{"compound": "potassium tantalum oxide KTaO3", "space_group": "#221", "system": "initialized in Pm-3m symmetry", "method": "PBEsol", "shear modulus (Hill average) [GPa]": 129.0, "Young's modulus (Hill average) [GPa]": 319.6, "elastic constant C11 [GPa]": 455.7, "elastic constant C12 [GPa]": 78.12, "elastic constant C44 [GPa]": 99.50, "experiment": "shear modulus 124 GPa, Young's modulus 316 GPa, C11 434.4 GPa (cubic perovskite, single crystal, Brillouin scattering), C12 102.7 GPa (cubic perovskite, single crystal, Brillouin scattering), C44 99 GPa (cubic perovskite, single crystal, Brillouin scattering)"}
{"compound": "chromium nickel platinum nitride Cr5NiPt2N2", "space_group": "#139", "method": "rev-vdW-DF2", "remark": "doubtful: it includes the strain energy of another functional's geometry", "energy of mixing from Ni3PtN and Cr3PtN in the Pm-3m structure [meV/atom]": 22.74}
{"compound": "Sc4GaN5", "space_group": "Immm", "method": "PBEsol", "hole mass (harmonic mean over directions) [m_e]": 0.405, "shear modulus (Hill average) [GPa]": 143.7, "Young's modulus (Hill average) [GPa]": 351.9, "Poisson's ratio (Hill average)": 0.224, "longitudinal speed of sound in a polycrystal [km/s]": 9.088}
{"compound": "Cu2 Ge1 Hg1 Se2 Te2", "space_group": "#42", "method": "r2SCAN", "volume [Å³/atom]": 25.9}
{"compound": "cesium thallium iodide CsTlI2", "space_group": "#160", "method": "PBEsol", "volume [Å³/atom]": 47.5}
{"compound": "yttrium gallium indium nitride Y3GaInN5", "space_group": "#44", "method": "r2SCAN", "remark": "without LO-TO splitting", "highest zone-center phonon [cm-1]": 624}
{"compound": "lead tin telluride PbSn4Te5", "space_group": "#12", "method": "PBEsol", "remark": "without LO-TO splitting", "highest zone-center phonon [cm-1]": 118}
{"compound": "ordered Si0.5Sn0.5", "space_group": "#69", "system": "-0.8% (010) biaxial strain", "method": "PBEsol", "volume [Å³/atom]": 27.9}
{"compound": "Cl1 Cs1 F1", "space_group": "#139", "method": "EV93", "theoretical band gap [eV]": 3.40}
{"compound": "magnesium niobium bismuth nitride Mg4NbBiN6", "space_group": "#8", "method": "TASK", "remark": "doubtful", "hole mass (harmonic mean over directions) [m_e]": 2.370}
{"compound": "Ba-Ir-Ni-Zn compound BaIrNiZn", "space_group": "#160", "method": "MACE-MPA-0 (machine-learned potential)", "shear modulus (Hill average) [GPa]": 22.97, "Young's modulus (Hill average) [GPa]": 62.12, "elastic constant C11 [GPa]": 169.2, "elastic constant C12 [GPa]": 77.72, "elastic constant C13 [GPa]": 23.36, "elastic constant C33 [GPa]": 93.21}
{"compound": "zirconium tin platinum selenide ZrSnPt3Se10", "space_group": "#156", "system": "pressure: 6 GPa", "method": "r2SCAN+D3(BJ)", "theoretical band gap [eV]": 0.00}